Calculations on Ag$_{2}$HgSnS$_{2}$Se$_{2}$ [C2, no. 5] with PBEsol+D3(BJ) yield a theoretical gap between filled and empty levels of 0.000 eV.
With HSE, we obtain for a ScPd$_{7}$As$_{2}$(100) slab [I4/mmm, no. 139] (4.0 Å thin film) a theoretical band gap of 0.0 eV.
With HSE, we obtain for a post-perovskite magnesium metagermanate(110) slab [Cmcm, no. 63] (8.1 Å thin film) a theoretical band gap of 3.7 eV. In experiments on bulk MgGeO3 (Pbca), the optical gap is 5.68 eV (polycrystal, 295 K, diffuse reflectance).
Calculations on Mg$_{2}$La$_{8}$Ag$_{4}$ZnCu [P2/m, no. 10] with GGA-PBEsol yield a bulk modulus of 51 GPa.
With HSE, we obtain for the Y$_{Nb}$ defect in B-niobium pentoxide (8.33% Y substitution) (remark: doubtful) a theoretical widest gap near the Fermi level of 2.082 eV. In experiments on undoped Nb2O5 (orthorhombic, Pbam), the band gap is 3.5 eV.
Calculations on the point defect V_Zn^0 in Rh2ZnB [P2_1/m] (32-atom cell) with GGA-PBEsol yield a density of states within about 0.4 eV of the Fermi level of 0.443 states/eV per atom.
Calculations on a NaLiTe(010) slab [Pnma, no. 62] (9.1 Å thin film) with rSCAN yield an electron affinity of 2.3 eV.
Calculations on the Fe$_{Al}$ defect (next to 3 C) in Al$_{6}$C$_{3}$N$_{2}$ [R-3m, no. 166] (substituted fraction x = 1/24) with r²SCAN (remark: doubtful) yield a substitution energy of 2.2 eV.
Calculations on Ni_Sn in Cu2HgSnTe4 [I-42m] (1 in 4) with GGA-PBEsol (remark: doubtful: the moment doesn't fit the electron count, so bands are partly filled on this k-mesh) yield a net spin moment of the cell of 0.501 μB and a largest spin moment on one atom of 0.233 μB.
Calculations on the Cd$_{Ga}$ defect in a sheet of HgGaTeI (substituted fraction x = 1/9) with HSE yield a theoretical widest gap near the Fermi level of 1.191 eV, a theoretical gap between filled and empty levels of 0.647 eV, a net spin moment of the cell of 1 μB and a largest spin moment on one atom of 0.186 μB.
Calculations on a BaIr(11-20) slab [R-3m, no. 166] (6.5 Å thin film) with HSEsol (remark: doubtful: it includes the strain energy of another functional's geometry) yield a surface energy of 0.7 J/m².
Calculations on the (100) surface of SrTiN2 [P4/nmm] (5.8 Å film) with GGA-PBEsol yield an ionization potential of 3.3 eV.